First-principles data

Compound, Symmetry, System, Functional, Remark, Result, lab value
tolovkite (IrSbS), "P213, No. 198", "wavelength: 355, thickness: 2000, diameter: 80, bias: 5, gap: HSE06, bands: semilocal", "a photodiode's simulation (drift-diffusion, with HSE06's gap and AMSET on r²SCAN's bands)", -, photodiode bandwidth 5.13 GHz; quantum efficiency at 355 nm 100 %; bandwidth-efficiency product 5.13 GHz; saturation current density 590.4 A/cm², -
SmNiP, "P63/mmc, No. 194", -, r2SCAN meta-GGA, 4f levels left out, calculated band gap 0.00 eV, -
pyrochlore Sc2Si2O7, "Fd-3m, No. 227", -, r²SCAN0, -, static dielectric constant 20.0, -
NaLiBrCl, "R3m, No. 160", -, r2SCAN meta-GGA, -, volume 21.4 Å³ per atom, -
BeCo2O4, "Fd-3m, No. 227", -, r2SCAN meta-GGA, -, formation energy -1.79 eV per atom, -
GeAs, "Pnnm, No. 58", -, HSE06 hybrid DFT, -, calculated least direct gap 1.39 eV; density 4.08 g/cm³; energy above competing phases 21 meV/atom, "GeAs (monoclinic layered, C2/m): band gap = 0.8 eV (single crystal, 77 K, scanning tunnelling spectroscopy); GeAs (tetragonal high-pressure phase (distorted NaCl), quenched, I4mm): density = 6.1 g/cm³ (X-ray density)"
La2CuScO6, P21/c, -, r²SCAN+U, -, largest atomic moment 1.01 μB; magnetisation 0.00 T; lead of parallel spins over the best other order -15 meV per magnetic atom, -
AgCuHgZnI6, "C2, No. 5", -, r²SCAN+rVV10, -, bulk modulus 19 GPa, -
Zn2Al2Ge, "I4/mmm, No. 139", -, vdW-DF-cx, -, formation energy 0.08 eV per atom, -
Ga4Se3S, P63/mmc, -, r²SCAN+rVV10, -, volume 23.9 Å³ per atom, -
ZnSe, -, (110) surface, r2SCAN meta-GGA, -, ionization potential 5.94 eV, "ionisation energy = 6.82 eV ((110) face, photothreshold)"
TlF-II, -, -, HSE06 hybrid DFT, -, calculated band gap 3.88 eV, -
NaTa3Ir3CuSn2Sb2, "R3m, No. 160", temperature: 300, "Boltzmann equation in PET-MAD, on a structure that the potential relaxed and DFT didn't", -, share of the lattice thermal conductivity that is tunnelling between modes at 300 K by the Boltzmann equation in a learned potential 1.85 %; share of the heat-carrying phonons' scattering that is by four-phonon collisions at 300 K by the Boltzmann equation in a learned potential 4.9 %; free path beyond which half of the heat is carried at 300 K by the Boltzmann equation in a learned potential 27.5 nm; lattice thermal conductivity along a at 300 K by the Boltzmann equation in a learned potential 6.15 W/(m K); lattice thermal conductivity along b at 300 K by the Boltzmann equation in a learned potential 6.15 W/(m K); lattice thermal conductivity along c at 300 K by the Boltzmann equation in a learned potential 1.65 W/(m K), -
PdV2Se6, "C2/m, No. 12", -, r²SCAN+rVV10, -, bulk modulus 43 GPa, -
In4Se3, "Pnma, No. 62", -, r2SCAN meta-GGA, -, volume 31.8 Å³ per atom, -
Pt5Al2O4, "P3m1, No. 156", -, "r²SCAN, intrinsic part, bands filled at 300 K", -, spin Hall conductivity in r2SCAN with the spin along its own flow 1014 ħ/e S/cm; spin Hall conductivity in r2SCAN 631 ħ/e S/cm, -
K2SrTe, "I4/mmm, No. 139", -, r²SCAN+rVV10, -, volume 56.3 Å³ per atom, -
LaCoN2, I-42d, -, r2SCAN meta-GGA, -, shear modulus 44 GPa; Young's modulus 121 GPa, -
PbSn2O6, "P42/mnm, No. 136", -, r2SCAN meta-GGA, -, density 7.85 g/cm³; energy above competing phases 9 meV/atom; cohesive energy 4.49 eV/atom, -
MgSnP2, I-42d, "wavelength: 470, thickness: 500, diameter: 20, bias: 1.2, gap: HSE06, bands: semilocal, hole mobility: 50", a device simulation on DFT inputs, with an input set by hand, mobility of holes in the photodiode 50.0 cm²/(V s), -
Mg2Cu3Al8Ge2, "I4/mmm, No. 139", spin-orbit: if heavy, "phonons alone in r²SCAN, at 300 K", -, "phonon-limited resistivity at 300 K in r2SCAN, with any correction for spin-orbit coupling 24.05 μΩ cm; mean free path of electrons at 300 K in r2SCAN, with any correction for spin-orbit coupling 9.6 nm", -
ScGaTi2NbSbO12, Cm, (010) surface, r2SCAN meta-GGA, -, ionization potential 7.97 eV, -
LaTe3, "Cmcm, No. 63", -, r²SCAN+rVV10, -, volume 32.5 Å³ per atom, -
MgFeScO4, R3m, "gap: HSE06, wavelength: 193, thickness: 500", "r²SCAN+U with independent particles and HSE06's gap, where absorption reaches 1 per μm", "by direct transitions alone, 0.11 eV above the indirect gap", photon energy at which absorption reaches 1 per μm 3.05 eV, -